Simulation summary

Compound & Space group & System & Method & Remark & Result & experimental value \\
\hline
AlGa2As3 & P3m1 & (11-20) surface, 10.0 Å film & DFT-r2SCAN & - & ionization potential 5.32 eV & - \\
As3 In5 P1 Sb1(11-20) surface & R3m & film thickness 8.7 Å & PBE+D3(BJ) & doubtful: it includes the strain energy of another functional's geometry & surface energy 0.59 J/m2 & - \\
L10 PdPt(101) surface & - & film thickness 4.6 Å & EAM (force field) & - & surface energy 1.90 J/m2 & - \\
Cd6S4TeSe & C222 & - & MACE-MPA-0 (machine-learned potential) & - & bulk modulus 45 GPa & - \\
Si1 Ta2(100) surface & I4/mcm & film thickness 9.2 Å & DFT-PBEsol & - & work function 3.87 eV & - \\
alpha-cristobalite GeO2(001) surface & - & film thickness 9.1 Å & DFT (LDA) & - & electron affinity 5.73 eV & - \\
Zn2GeS4 & I-42m & - & HSE06@PBE & - & theoretical smallest direct gap 3.610 eV & - \\
rocksalt ZrN(001) surface & - & film thickness 15.9 Å & DFT (LDA) & - & density of states within about 0.2 eV of the Fermi level 0.335 states/eV per atom & - \\
CsAuBr3 perovskite(100) surface & I4/mmm & film thickness 7.9 Å & PET-OMat-S (machine-learned potential) & - & surface energy 0.06 J/m2 & - \\
Hf1 Ni3 & P6_3/mmc & substitutional Zr on the Hf site, 1 in every 6 substituted & DFT-PBE & - & lattice constant a 5.280 Å; lattice constant c 4.298 Å; mean distance from the doped site to its 12 nearest neighbours 2.671 Å; change in volume per atom 0.331 % & - \\
pyrite-type PdSe2 & - & neutral missing Pd atom, 24-atom simulation cell & revPBE & - & density of states within about 0.4 eV of the Fermi level 0.563 states/eV per atom & - \\
Ba1 N1 O2 Ta1 & P4/mmm & - & DFT-PBE & - & volume 14.0 Å³/atom & - \\
N10 Nb5 Ta1 & Cm & - & DFT-r2SCAN & doubtful: it includes the strain energy of another functional's geometry & energy of mixing from Ta3N5 and Nb3N5 in the Cmcm structure 1.100 meV/atom & - \\
Te(001) surface & Pm-3m & film thickness 9.6 Å & DFT-PBE & - & work function 4.43 eV & Te (hexagonal, P3121): work function = 4.95 eV \\
Al2 N1 P1(11-20) surface & P3m1 & film thickness 3.5 Å & DFT-HSE06 & - & electron affinity 2.80 eV & - \\
Ru & - & (111) thin film, t ≈ 11 Å, outermost Ru atoms replaced with Rh & DFT-PBEsol & - & density of states within about 0.2 eV of the Fermi level 1.317 states/eV per atom & - \\
Co1 Fe1(001) surface & Imma & film thickness 7.9 Å & DFT-PBE & - & theoretical band gap 0.00 eV & bulk Co1 Fe1 (phase not stated): band gap = 0 eV (metallic, no gap) \\
Cu1 Se2 Tl1(110) surface & I-42d & film thickness 8.3 Å & WC & - & surface energy 0.37 J/m2 & - \\
Al1 Mo3 & Immm & - & DFT-r2SCAN & - & density of states within about 0.2 eV of the Fermi level 0.698 states/eV per atom; mean Fermi velocity 4.038 10⁵ m/s & - \\
Ga1 In1 S1 Se1 & R3m & - & optB86b-vdW & - & electron effective mass 0.12 m_e & - \\
Hf1 S2 Te2 Zr1 & P3m1 & - & optB88-vdW & - & density of states within about 0.4 eV of the Fermi level 0.190 states/eV per atom & - \\
Cu2 Ga2 S3 Se1 & C2 & substitutional Pd on the Cu site, 25% Pd substitution & PW91 & - & theoretical widest gap near the Fermi level 0.352 eV; theoretical gap between filled and empty levels 0.000 eV & undoped CuGaS1.5Se0.5 (alloy, I-42d): band gap = 2.29 eV (experimental value quoted from Samanta) \\
TiGeSi & Fdd2 & (010) surface, 4.3 Å film & DFT-PBEsol & - & work function 4.24 eV & - \\
Fe1 Ni1(100) surface & P4/nmm & film thickness 3.7 Å & MACE-MPA-0 (machine-learned potential) & - & surface energy 2.41 J/m2 & - \\
Ag1 Al1 Ga5 Hf4 Zn1 & P-1 & - & PW91 & doubtful: it includes the strain energy of another functional's geometry & energy of mixing from Hf4AgZnAl6 and Hf4AgZnGa6 in the C2/m structure -3.253 meV/atom & - \\
Pb3C2Ge & C2221 & - & DFT-r2SCAN & - & density of states within about 0.4 eV of the Fermi level 0.140 states/eV per atom & - \\
HfSe2 & P21/c & - & HSE06@PBE & - & theoretical band gap 1.39 eV & HfSe2 (CdI2-type layered hexagonal, P-3m1): band gap = 1.22 eV (single crystal, 300 K, optical absorption) \\
HfNBr & Pmmn & sheet, 2 layers & optB88-vdW & - & ionization potential 6.45 eV & - \\
PdPtBrCl3 & - & sheet & SevenNet-0 (machine-learned potential) & doubtful: it relaxed to a cell whose proportions differ from the given one's by over 8% & formation energy -0.46 eV/atom & - \\
beta-Y2Si2O7(110) surface & - & film thickness 16.3 Å & DFT-PBE & - & mean distance to the nearest neighbour 1.751 Å; distance between the film's outermost nuclei 15.13 Å; shortest distance between two atoms 1.628 Å & - \\
Sc5AlN6 & P2/m & S substituting for N (site 2 of 4), 1 in 12 & MACE-MPA-0+D3(BJ) (machine-learned potential) & - & substitution energy 1.31 eV & - \\
Mo1 Nb1 S2 Se2 & P3m1 & - & PBEsol+D3(BJ)-ATM+SOC & - & density of states within about 0.4 eV of the Fermi level 0.383 states/eV per atom & - \\